Calculated properties

Q: What does r2SCAN meta-GGA give for NaZnSiO3(OH) (P212121)?
A: The magnetic moment per atom is 0.00 μB per atom.

Q: What does r2SCAN meta-GGA give for Zn3GaN3 (P2/m, No. 10)?
A: The magnetic moment per atom is 0.00 μB per atom.

Task: estimate the r2SCAN meta-GGA result for BiMnO4 (I4_1/amd, No. 141).
Answer: bulk modulus 118 GPa

Task: estimate the r2SCAN+rVV10 result for Pt2GaSe5F (Cmc21).
Answer: magnetic moment per atom 0.00 μB per atom

Task: estimate the r2SCAN+DMFT at 600 K with a fixed double counting, paramagnetic result for Er4MgCo (F-43m, No. 216) (remark: 4f levels left out).
Answer: charge gap of the paramagnetic DMFT solution 0.0 eV and effective mass enhancement from dynamical mean-field theory 1.02

Task: estimate the r2SCAN meta-GGA result for MnRuAs (Pnma, No. 62).
Answer: atomic volume 15.0 A^3/atom
Experimentally, MnRuAs (P-62m) has a volume of 14.76 Å³/atom (diffraction).

Task: estimate the PBEsol against the same mixture relaxed again result for TaNbOs8 (C2) (compare: mixture).
Answer: formation energy with respect to competing phases (PBEsol) 4 meV atom⁻¹

Task: estimate the r2SCAN+rVV10 result for LaYNiS5 (Cc, No. 9).
Answer: E_f -1.61 eV/atom

Task: estimate the r2SCAN meta-GGA result for YFeOs (Imma, No. 74).
Answer: E_hull (compound itself excluded from the hull) -31 meV atom⁻¹

Task: estimate the r2SCAN meta-GGA result for Y2TaO5 (Immm, No. 71).
Answer: E_f -3.40 eV/atom

Q: What does r2SCAN+rVV10 give for AlCrGeSe5 (Cm, No. 8)?
A: The E_f is -0.65 eV/atom.

Q: What does HSEsol give for BaSb2Te4 (Pnma)?
A: The computed E_g (direct) is 0.72 eV, the computed band gap with SOC is 0.39 eV, the volumetric mass density is 6.19 g/cm^3 and the E_hull (compound itself excluded from the hull) is 10 meV atom⁻¹.

Q: What does r2SCAN+rVV10 give for NiAlAsSe (P4/nmm)?
A: The E_f is -0.35 eV/atom.

Task: estimate the r2SCAN+U result for V5MoO12 (I4_1md, No. 109).
Answer: volumetric mass density 4.95 g/cm^3, E_hull (compound itself excluded from the hull) 13 meV atom⁻¹ and electronic DOS g(E_F) 0.22 per eV per atom

Task: estimate the r2SCAN meta-GGA result for Cu3Ti2TaO8 (P2/m).
Answer: bulk modulus 128 GPa

Q: What does r2SCAN meta-GGA give for the KWO3(110) surface (Pm-3m, No. 221)?
A: The WF is 3.55 eV.

Task: estimate the r2SCAN meta-GGA result for Sc2SnB2 (P-6m2, No. 187) (no spin).
Answer: E_f -0.75 eV/atom

Task: estimate the r2SCAN meta-GGA result for the Na7CaTi8Te16(10-10) surface (P-3m1, No. 164).
Answer: specific surface energy 0.38 J/m2

Q: What does r2SCAN meta-GGA give for TiCo5Bi (P6_3mc, No. 186)?
A: The site magnetic moment (max.) is 1.88 Bohr magnetons, the magnetic polarization J is 0.85 T and the magnitude of the spin polarization at the Fermi level is 52 %.

Task: estimate the r2SCAN+rVV10 result for Sc2SnS4 (Cmc2_1, No. 36).
Answer: magnetic moment per atom 0.00 μB per atom

Q: What does r2SCAN+rVV10 give for YAu4P2F (Pm)?
A: The volumetric mass density is 11.03 g/cm^3, the E_hull (compound itself excluded from the hull) is 115 meV atom⁻¹, the cohesive energy per atom is 4.44 eV/atom and the electronic DOS g(E_F) is 0.17 per eV per atom.

Task: estimate the r2SCAN meta-GGA result for Fe6Rh2Pt (P-3m1, No. 164).
Answer: magnetic moment per atom 2.30 μB per atom

Q: What does r2SCAN meta-GGA give for Co2CuGe3 (P6_3cm, No. 185)?
A: The volumetric mass density is 8.06 g/cm^3, the E_hull (compound itself excluded from the hull) is 82 meV atom⁻¹, the cohesive energy per atom is 4.15 eV/atom and the electronic DOS g(E_F) is 0.41 per eV per atom.

Task: estimate the r2SCAN+rVV10 result for OsSbTe (Pbca, No. 61).
Answer: E_f -0.10 eV/atom

Q: What does r2SCAN meta-GGA give for the (103) surface of Mn2CuAl (P4/mmm)?
A: The WF is 4.19 eV.

Task: estimate the r2SCAN+rVV10 result for Zn10Fe3P11S36 (P1).
Answer: volumetric mass density 3.24 g/cm^3, E_hull (compound itself excluded from the hull) 28 meV atom⁻¹ and cohesive energy per atom 3.53 eV/atom

Q: What does r2SCAN meta-GGA give for P2SeS4 (C2, No. 5)?
A: The volumetric mass density is 2.46 g/cm^3, the E_hull (compound itself excluded from the hull) is 47 meV atom⁻¹ and the cohesive energy per atom is 3.16 eV/atom.

Q: What does r2SCAN meta-GGA give for LiCo2Al (Fm-3m, No. 225) (no spin)?
A: The atomic volume is 10.9 A^3/atom.

Task: estimate the r2SCAN+rVV10 result for La2Th2Pu (I4/mmm, No. 139).
Answer: atomic volume 32.5 A^3/atom

Task: estimate the r2SCAN meta-GGA result for Mn2FeZn (P4/mmm).
Answer: magnetic moment per atom 2.48 μB per atom

Q: What does r2SCAN meta-GGA give for Fe7OsPt8 (I4/mmm, No. 139)?
A: The bulk modulus is 225 GPa.

Q: What does r2SCANh give for Li6LaAs3 (R3m, No. 160)?
A: The magnetic moment per atom is 0.00 μB per atom.